First-principles data

r²SCAN+U gives RhNiSr$_{2}$O$_{6}$ (space group I4/m) a density of 5.99 g/cc and a decomposition energy (negative if stable) of -2 meV atom⁻¹.

HSE06 gives HfPS$_{2}$ (space group P$\bar{3}$m1) a theoretical electronic band gap of 0.49 eV.

When Rb2SnI6 (Fm-3m) is measured, the volume is 43.36 Å³/atom (diffraction). HSEsol predicts that Rb2SnI6 (space group Fm-3m) has a volume per atom of 42.4 Å^3/atom.

r2SCAN gives Rb3TbS3 (space group C2/m) a formation energy from the elements of -1.69 eV/atom.

r2SCAN gives Nb$_{2}$TiMgS$_{6}$ (space group Cm) a density of 3.95 g/cc, a decomposition energy (negative if stable) of 62 meV atom⁻¹, an E$_{coh}$ of 5.12 eV/atom and a N(E$_{F}$) of 0.45 per eV per atom.

r2SCAN predicts that Rh$_{2}$Sc$_{2}$Ge (space group I4/mmm) has a density of 6.42 g/cc, a decomposition energy (negative if stable) of 648 meV atom⁻¹, an E$_{coh}$ of 4.98 eV/atom and a N(E$_{F}$) of 0.63 per eV per atom.

r²SCAN+rVV10 predicts that GaSiS (space group R$\bar{3}$m) has a magnetic moment per atom of 0.00 Bohr magnetons per atom.

r²SCAN+U gives CoAsO$_{4}$ (space group Cmcm) a volume per atom of 11.4 Å^3/atom.

r2SCAN predicts that TaMgBaN$_{3}$ (space group I4mm) has a magnetic moment per atom of 0.00 Bohr magnetons per atom.

PBE gives Y5Rh4C8Cl2 (space group Amm2) a formation energy from the elements of -0.60 eV/atom.

r2SCAN predicts that FeMnCu$_{2}$S$_{4}$ (space group Pmn2$_{1}$) has a formation energy from the elements of -0.58 eV/atom.

r²SCAN+U gives FeMn$_{2}$O$_{6}$ (space group P3) a volume per atom of 9.3 Å^3/atom.

HSE06 gives KYS$_{2}$O$_{8}$ (space group P$\bar{3}$m1) a magnetic moment per atom of 0.00 Bohr magnetons per atom.

Measurements on SrBr2 (P4/n) find a formation enthalpy of -715.9 kJ/mol (298 K). r2SCAN gives β-SrBr$_{2}$ a formation energy from the elements of -2.41 eV/atom.

r2SCAN gives Fe3Zn (space group P63/mmc) a volume per atom of 12.2 Å^3/atom.

GW (G₀W₀@r²SCAN) predicts that K$_{2}$P$_{3}$ (space group Fmmm) has a theoretical electronic band gap of 1.97 eV.

r²SCAN+rVV10 predicts that Rb$_{5}$S$_{2}$Cl (space group P2$_{1}$2$_{1}$2$_{1}$) has a volume per atom of 34.7 Å^3/atom.

HSE06 gives Cs2InSbI6 (space group Fm-3m) a theoretical electronic band gap of 0.14 eV.

PBEsol+DMFT at 600 K predicts that TiMgSeCl$_{3}$ (space group P3m1) (double counting: following, kelvin: 600) has a share of the density of states projected onto magnetic ions at the poorer gap edge in dynamical mean-field theory (0 if there is no gap or a wide band sets it) of 0.0 %.

rev-vdW-DF2 gives TaRuSb (space group F-43m) a volume per atom of 19.5 Å^3/atom.

an optimally tuned hybrid (PBE-based) gives TiMgLa$_{2}$O$_{6}$ (space group R$\bar{3}$) a SR exact-exchange weight from optimal tuning of 23.6 % and a quadratic spread of the Wannier function used to tune the functional of 1.44 Å².

r2SCAN gives RuCsSiO$_{5}$ (space group P4/nmm) a largest atomic magnetic moment of 1.27 μ_B, a net magnetization of 0.00 T and an energy of the lowest non-ferromagnetic order relative to the ferromagnetic state of -20 meV per magnetic atom.

a study of an altermagnet's splitting in HSE06 (with r²SCAN's k-mesh correction) gives FeRbBr$_{3}$ (space group Pm$\bar{3}$m) (remark: from a coarse k-mesh) a HSE06-calculated average altermagnetic (AM) splitting of opposite-spin bands of 0.034 eV.

r2SCAN gives Zn$_{3}$Mg$_{14}$Ba$_{2}$ (space group R$\bar{3}$m) a density of 2.92 g/cc, an E$_{coh}$ of 1.81 eV/atom and a N(E$_{F}$) of 0.48 per eV per atom.